First-principles data

Crystal, Symmetry, Theory, Remark, Volume [Å³ per atom], observed
AuYSrSe₂S, "Pm, No. 6", PET-OMAD-S (machine-learned potential), -, 24.5, -
ordered Cd₀.₇₅Hg₀.₂₅As₂, "C222, No. 21", PET-OMat-S (machine-learned potential), -, 26.9, -
Pt3S4, Pm-3n, r2SCAN meta-GGA, -, 19.7, -
In₂MoNaF₆, "P4/mmm, No. 123", PET-OMat-S (machine-learned potential), -, 17.1, -
As3Se4, R-3m, r²SCAN+D3(BJ), -, 22.6, -
Pt6AlIn, Fm-3m, HSE06 hybrid DFT, -, 15.4, -
Sr₃BaPBr₅, "Imm2, No. 44", DFT (PBEsol), -, 34.0, -
Ni2CuAl4, Cm, EAM (force field), doubtful: it relaxed to a cell whose proportions differ from the given one's by over 8%, 14.4, -
Sn₂Ti₆O, "Fm-3m, No. 225", r²SCAN+D3(BJ), -, 15.7, -
Hf₂B₃C, "Imm2, No. 44", r2SCAN meta-GGA, -, 9.6, -
Ba2Sr4TiO8, I4/mmm, r2SCAN meta-GGA, -, 18.1, -
ScGeBiTe₄, "R3m, No. 160", DFT-LDA, -, 28.8, -
Mn₆W₂MoSi₃, "C2/m, No. 12", HSEsol, -, 11.5, -
Sn₂Au₂Sr, "P2₁/m, No. 11", r2SCAN meta-GGA, -, 25.2, -
In₂B₂Sb₃As, "Cm, No. 8", r²SCAN+rVV10, -, 24.3, -
ordered In₀.₅Al₀.₅As₀.₂₅Sb₀.₇₅, "P3m1, No. 156", r2SCAN meta-GGA, -, 30.6, -
InScTe₃, "Cmc2₁, No. 36", r²SCAN+rVV10, -, 33.0, -
melilite-type Pr₂Be₂GeO₇, -, MACE-MPA-0 (machine-learned potential), not the ground state, 12.2, volume 11.87 Å³/atom (diffraction)
Ta₃C₂, "R-3m, No. 166", PET-OMat-S (machine-learned potential), -, 12.8, -
GaCuPt₂, "I4/mmm, No. 139", DFT (PBEsol), -, 13.8, -
PtRuCo₅Nb₅, "Imm2, No. 44", r2SCAN meta-GGA, -, 14.5, -
ordered Cd₀.₄Hg₀.₄Zn₀.₂S, "Cm, No. 8", DFT (PBEsol), -, 23.7, -
Au₃YCa₂, "Cmmm, No. 65", r2SCAN meta-GGA, -, 23.3, -
Mg₃Se₂S, "Cm, No. 8", SCAN+rVV10, -, 24.7, -
AlB2-type YB₂, -, DFT (PBEsol), -, 11.8, volume 11.98 Å³/atom (diffraction)
CuPd₂Ta, "P4/mmm, No. 123", MACE-MPA-0 (machine-learned potential), -, 15.2, -
Cd₂OSe, "Pnma, No. 62", SevenNet-l3i5 (machine-learned potential), -, 21.5, -
Hf5Rh4Cu, P4/mmm, r2SCAN meta-GGA, -, 17.1, -
Sb₆Se₆Te₂S, "Cm, No. 8", MACE-MPA-0+D3(BJ) (machine-learned potential), -, 27.3, -
LiPoO₂Br, "P2₁/m, No. 11", r2SCAN meta-GGA, -, 18.7, -
Ti2WSi2, P4/mbm, DFT (PBEsol), -, 14.4, -
ordered Sc₂Se₁.₅Te₁.₂₅S₀.₂₅, "Pm, No. 6", rev-vdW-DF2, -, 26.2, -